r²SCAN gives ordered ScTe0.5Se0.5 in R3m (ordered R3m structure with 40% unlike-atom pairs) a volume of 23 Å^3/atom.
PET-OMat-S (machine-learned potential) predicts that Tb3ZrAs4 in Cmmm has a volume of 24 Å^3/atom.
GGA-PBEsol gives V7Cu in I4/mmm a volume of 13 Å^3/atom.
GGA-PBEsol predicts that ordered NbMo0.5W0.5O5 in P-4m2 has a volume of 14 Å^3/atom.
HSE06+D3 gives C6H6BIO2 in P-1 (under 0.5 GPa) a volume of 12 Å^3/atom. Experimentally, C6H6BIO2 (P-1) at ambient pressure has a volume of 12.37 Å³/atom (193 K, diffraction).
r²SCAN gives NbPt5Zn2 in I4/mmm a volume of 15 Å^3/atom.
GGA-PBEsol predicts that CoCN2 in P63/mmc has a volume of 9 Å^3/atom.
SevenNet-l3i5 (machine-learned potential) gives W4Ag in I4/m a volume of 17 Å^3/atom.
r2SCAN-L predicts that Y2NiZn in P4/mmm has a volume of 21 Å^3/atom.
rev-vdW-DF2 gives ordered ZrS0.5Se1.25Te0.25 in P3m1 a volume of 25 Å^3/atom.
HSE06 predicts that ordered Hf0.5Zr1.5MoSi2 in Amm2 has a volume of 17 Å^3/atom.
HSE06 predicts that Nb5Pb in Cmmm has a volume of 19 Å^3/atom.
CHGNet 0.3.0 (machine-learned potential) predicts that SrCa5Pt3Li3 in Cm has a volume of 28 Å^3/atom.
PET-OMAD-S (machine-learned potential) predicts that La5Ga3 in P63/mcm has a volume of 29 Å^3/atom. Experiment gives La5Ga3 (P4/ncc) a volume of 30.02 Å³/atom (diffraction).
r2SCAN+D3(BJ) gives C4Se6 in P21/c (remark: doubtful: it relaxed to a cell whose proportions differ from the given one's by over 8%) a volume of 22 Å^3/atom.
GGA-PBEsol gives Hf in R-3m a volume of 22 Å^3/atom. As measured, Hf (P63/mmc) has a volume of 22.38 Å³/atom (diffraction).
r2SCAN+D3(BJ) predicts that ZnSc2Se4 in R3m has a volume of 25 Å^3/atom.
r²SCAN gives Sr2RuAlO6 in Fm-3m ((001) plane strained biaxially by +1%) (remark: not the ground state) a volume of 12 Å^3/atom.
LDA gives C3H20Cl2N2O5Pt in P-1 (under 2 GPa) a volume of 7 Å^3/atom. As measured, C3H20Cl2N2O5Pt (P-1) at ambient pressure has a volume of 9.32 Å³/atom (150 K, diffraction).
BEEF-vdW predicts that IrCoRhAl4 in Amm2 ((001) plane strained biaxially by +1%) has a volume of 15 Å^3/atom.
r2SCAN+D3(BJ) gives C22H8S6 in P-1 a volume of 12 Å^3/atom. Experimentally, C22H8S6 (P-1) has a volume of 12.17 Å³/atom (298 K, diffraction).
PET-OMat-S+D3(BJ) (machine-learned potential) predicts that GaAl2As3 in P3m1 has a volume of 23 Å^3/atom.
PET-OMat-S (machine-learned potential) predicts that Ag2HgGeSe4 in Pmn21 (+1% biaxial strain in the (001) plane) has a volume of 28 Å^3/atom.
HISS gives WRuNi2Ge2 in P4mm a volume of 13 Å^3/atom.